monoclinic NiMnLa₂O₆, neutral oxygen vacancy (V_O) (site 1 of 3), 40-atom cell / CAM-B3LYP / calculated max. energy gap near EF 4.187 eV / calculated energy separation between the highest filled and lowest empty states 4.187 eV / net spin magnetic moment per cell 20 μ_B / highest spin moment of any atom 3.328 μ_B [measured: undoped NiMnLa2O6 (P21/c): band gap 1.4 eV]
tetragonal Zn₂HgBeTe₄ in I4̄, tetragonal, zinc-site gallium (Ga_Zn) (site 2 of 2), 1 in 10 / HSE06 / calculated max. energy gap near EF 1.495 eV / calculated energy separation between the highest filled and lowest empty states 0.000 eV
SrCu2O4 in I41/a, Pt substituting for Cu, 1 in 8 / r²SCAN / calculated max. energy gap near EF 0.496 eV / calculated energy separation between the highest filled and lowest empty states 0.496 eV
rhombohedral Mg₂SeTe in R3m, rhombohedral, neutral tellurium vacancy (V_Te), 52-atom cell / GGA-PBEsol / calculated max. energy gap near EF 1.411 eV / calculated energy separation between the highest filled and lowest empty states 1.411 eV
orthorhombic NiScNO in Pmmm, orthorhombic, neutral oxygen self-interstitial (Oᵢ), 32-atom cell / HSE06 / calculated max. energy gap near EF 2.238 eV / calculated energy separation between the highest filled and lowest empty states 2.238 eV / net spin magnetic moment per cell 0.000 μ_B / highest spin moment of any atom 1.653 μ_B
orthorhombic CuGeO₃ / evGW@r2SCAN (remark: not the ground state) / calculated max. energy gap near EF 4.361 eV / calculated energy separation between the highest filled and lowest empty states 4.361 eV [measured: optical gap 3.5 eV (roughly, at an unstated temperature, from the absorption edge)]
tetragonal Zr₃GeO₈ in I4̄2m, tetragonal, germanium-site lithium (Li_Ge), 1 in 4 / HISS / calculated max. energy gap near EF 3.722 eV / calculated energy separation between the highest filled and lowest empty states 0.300 eV / net spin magnetic moment per cell 3 μ_B / highest spin moment of any atom 0.606 μ_B
monoclinic Na₂KPO₃S in Cm, monoclinic / HSE06 / calculated max. energy gap near EF 5.301 eV / calculated energy separation between the highest filled and lowest empty states 5.301 eV